Computed values

The neutral Se self-interstitial (Se_{i}) in SnGe5Se6 (Pm) (relative to the pure elements, supercell of 24 atoms) was studied in DFT-PBEsol (remark: doubtful), where its defect formation energy equals 1.8 eV.
The (11-20) surface of Li5Al4 (P-3m1) (6.7 Å film) was studied in PBE+D3(BJ), where its work function equals 4.0 eV.
Within DFT-r2SCAN, a neutral Ga vacancy (V_{Ga}) in In3GaSbP3 (R3m) (relative to the pure elements, supercell of 32 atoms) is found to have a defect formation energy of 2.8 eV.
Al4CO4 (Cmc21) was studied in HSE06@PBE, where its calculated band gap equals 5.1 eV.
Within DFT-r2SCAN, a 2D slab of Bi2Sb4Te5Se4 is found to have an energy of mixing from Bi2Sb4Te9 and Bi2Sb4Se9 as such sheets of 11.78 meV/atom.
Experimentally, bulk SnS2 (P-3m1) has a smallest direct gap of 2.88 eV (optical measurement). Within revPBE, a 2D slab of 2H-SnS2 (P-3m1) (N = 3 layers) is found to have a calculated smallest direct gap of 1.780 eV.
A 2D slab of ordered W0.5Mo0.5O3 was studied in DFT-PBE (remark: doubtful), where its ionization potential equals 8.6 eV.
Experimentally, Sb2SeTe2 (alloy, R-3m) has a band gap of 0.24 eV (300 K, infrared transmission). Within HSEsol, Sb2SeTe2 (R-3m) is found to have a calculated band gap of 0.4 eV.
Within WC, the (0 1 0) WGeSi surface (Cmcm) (16.1-Å-thick slab) is found to have a work function of 4.4 eV.
A 2D slab of SrBiS2F (P4/nmm) (N = 2 layers) was studied in MACE-MPA-0+D3(BJ) (machine-learned potential), where its cleavage energy equals 0.8 J/m².
Within DFT-PBEsol, a neutral Si vacancy (V_{Si}) (site 5 of 7) in GeSi11 (Pmm2) (supercell size: 24 atoms) is found to have a calculated gap between filled and empty levels of 0.000 eV.
the (1 0 0) TlSe-type TlInS2 surface (15.5-Å-thick slab) was studied in r2SCAN+rVV10, where its electron affinity equals 4.7 eV.
the (11-20) MgZn4S4Se surface (R3m) (5.8-Å-thick slab) was studied in DFT-r2SCAN, where its mean distance to the nearest neighbour equals 2.300 Å, its distance between the film's outermost nuclei equals 4.345 Å and its shortest distance between two atoms equals 2.243 Å.
Within WC, a neutral N vacancy (V_{N}) in willemite-II Si3N4 (I-43d) (supercell of 28 atoms, under nitrogen-rich conditions) (remark: doubtful: it includes the strain energy of another functional's geometry) is found to have a defect formation energy of 5.3 eV.
As measured, MgO (rocksalt, Fm-3m) has an electron affinity of 0.85 eV (300 K). Within HSE03, the (0 0 1) facet of magnesium oxide MgO (10.5-Å-thick slab) is found to have an electron affinity of 1.5 eV.
The (010) surface of In2Ga3P5 (Cm) (8.0 Å film) was studied in DFT-r2SCAN (remark: doubtful: it includes the strain energy of another functional's geometry), where its surface energy equals 0.8 J/m².
Within DFT-PBEsol, As substituting for Se (site 3 of 3) in a sheet of Sn3SSe3Te2 (16.7% As) (remark: doubtful: the k-mesh, or the interpolation on it, may be too coarse) is found to have a work function of 5.4 eV.
P incorporated on the Te sublattice (P_{Te}) in a sheet of BiSbSe2Te (1/7 substitution) was studied in DFT-r2SCAN (remark: doubtful), where its net spin moment of the cell equals 0.500 μB and its largest spin moment on one atom equals 0.036 μB.
Within DFT-PBEsol, Si incorporated on the Al sublattice (Si_{Al}) in indium gallium aluminum arsenide InGaAlAs3 (P3m1) (doped with 11.1% silicon) is found to have a calculated gap between filled and empty levels of 0.000 eV.
ordered TiGe0.5Si1.5 (C2221) was studied in DFT-PBEsol, where its lattice constant a equals 8.270 Å, its lattice constant b equals 8.563 Å and its lattice constant c equals 4.814 Å.
Within DFT-r2SCAN, a neutral S vacancy (V_{S}) (next to 2 Sn and 1 Ti) in TiSn3S4Se4 (C2/m) (supercell size: 24 atoms) is found to have a density of states within about 0.4 eV of the Fermi level of 0.167 states/eV per atom.
Within PBE+D3(BJ), Nb substituting for W (site 1 of 4) in W4S7Se (P3m1) (1 in 16) is found to have a lattice constant a of 3.182 Å, a lattice constant c of 24.27 Å, a mean distance from the doped site to its 6 nearest neighbours of 2.436 Å and a change in volume per atom of 0.128 %.
A neutral O vacancy (V_{O}) in HfTiSO (P3m1) (supercell size: 36 atoms) was studied in DFT-PBEsol, where its calculated gap between filled and empty levels equals 0.000 eV.
the (0 0 1) FeSi-type AuBe surface (9.3-Å-thick slab) was studied in DFT-PBEsol, where its work function equals 4.8 eV.
ordered SnS0.25Se1.75 (P3m1) was studied in PBE0@PBE, where its calculated widest gap near the Fermi level equals 1.683 eV and its calculated gap between filled and empty levels equals 1.683 eV.
Within PBE+D3, ordered AlP0.75As0.25 (Amm2) is found to have a mean electron mass of 0.31 electron masses.
The (1 0 0) facet of rubidium palladium telluride Rb2PdTe2 (Immm) (4.0-Å-thick slab) was studied in rev-vdW-DF2, where its calculated band gap equals 0.0 eV.
Within DFT-PBEsol, the scandium indium oxide ScInO3 (R32) is found to have a mean electron mass of 0.34 electron masses.
Within DFT-PBEsol, a neutral Hg vacancy (next to 1 Se and 3 Te) in Hg3Zn3Se5Te (P3m1) (36-atom cell) is found to have a mean outward shift of the defect site's first shell of neighbours of -0.432 Å and a largest shift of a host atom of 0.465 Å.
W3MoSe4Te3S (Pm) was studied in PBE+D3(BJ), where its density equals 9.052 g/cm³, its mean distance to the nearest neighbour equals 2.548 Å, its lattice constant a equals 5.759 Å, its lattice constant b equals 3.340 Å, its lattice constant c equals 13.15 Å and its β of the conventional cell equals 90.32 °.
Within DFT-PBE, the barium strontium zirconium oxide BaSrZr2O6 (Pmn21) is found to have an energy of mixing from SrZrO3 and BaZrO3 in the Pnma structure of 10.11 meV/atom.
The (0 1 0) facet of tantalum molybdenum nitride TaMo3N4 (C2/m) (5.7-Å-thick slab) was studied in DFT-PBEsol, where its surface energy equals 2.6 J/m².